## Ge₂BiInTe₅ (space group R3m)
r2SCAN+rVV10 results
remark: doubtful: it includes the strain energy of another functional's geometry
ΔH_f: -0.2 eV per atom

## Au₄N₃Br₂Cl (space group C2), uniaxial [100] strain of -1.5%
r²SCAN results
strain energy per atom: 0.750 meV per atom
uniaxial stress σ (positive in tension): -0.760 GPa

## γ-indium monoselenide
PET-OMat-S+D3(BJ) (machine-learned potential) results
remark: without LO-TO splitting
top zone-centre optical mode: 221 cm⁻¹
experiment: highest zone-centre phonon = 227 cm⁻¹ (gamma (layered), Raman)

## B2 MgSc (space group Pm-3m), +1% uniaxial strain along [110]
PBEsol results
volume: 23 Å3/atom

## Si₃Ge₅ (space group Pmm2), biaxially strained by -1.5% in the (100) plane
GFN1-xTB (tight binding) results
strain energy per atom: 4.731 meV per atom
direction-averaged in-plane stress σ_ip (positive for tension): -2.135 GPa

## zirconium titanate (space group P-4m2)
PBEsol results
remark: doubtful
m_h* (harmonic average over directions): 1.541 mₑ

## tetragonal tungsten disilicide, -1.5% (100) biaxial strain, out-of-plane dimension fixed
MACE-MPA-0 (machine-learned potential) results
remark: without LO-TO splitting
top zone-centre optical mode: 435 cm⁻¹
experiment: WSi2 (I4/mmm): highest zone-centre phonon = 450 cm⁻¹ (film, Raman scattering)

## CaZn2P2 (space group P-3m1), +3% biaxial strain in the (10-10) plane, other dimensions held
PBE0 results
calculated electronic band gap: 2.0 eV

## Zr₃Si₃P₈ (space group P-6), pressurized to 20 GPa
PET-OMat-S (machine-learned potential) results
volume: 15 Å3/atom

## AlInCu₂Fe₂ (space group P-6m2), in the unit cell of Pt₂Cu₂InAl
PBE results
density of states at the Fermi level: 0.927 states/eV per atom
spin polarisation in the vicinity of the Fermi level: -69.12 %
maximum site-projected spin moment: 2.592 μ_B

## CdHgSe₂ (space group P3m1), pressurized to 2 GPa
rev-vdW-DF2 results
lowest optical phonon frequency at Γ (imaginary shown as negative): 18.66 cm⁻¹

## HfGe (space group F-43m)
PBEsol results
volume: 27 Å3/atom

## CdPbTe₂ (space group P3m1)
PET-OMat-S (machine-learned potential) results
lowest optical phonon frequency at Γ (imaginary shown as negative): 16.68 cm⁻¹

## BaSrHf2O6 (space group Fm-3m)
PBE results
ρ: 7.734 g/cc
mean nearest-neighbour distance: 2.260 Å
cell parameter a: 8.350 Å
mean Hf-site bond distance (CN = 6): 2.088 Å

## Au2SiP2 (space group Cmcm)
r²SCAN results
remark: doubtful
electronic DOS in a window of about ±0.2 eV centered on the Fermi energy: 0.285 states/eV per atom

## Al₆CuPt₂NiCo₂ (space group Pmm2)
PBEsol results
cell parameter a: 3.107 Å
b lattice parameter: 4.054 Å
lattice parameter c: 12.13 Å
ρ: 8.607 g/cc
mean nearest-neighbour distance: 2.505 Å
shortest Co nearest-neighbour distance: 2.445 Å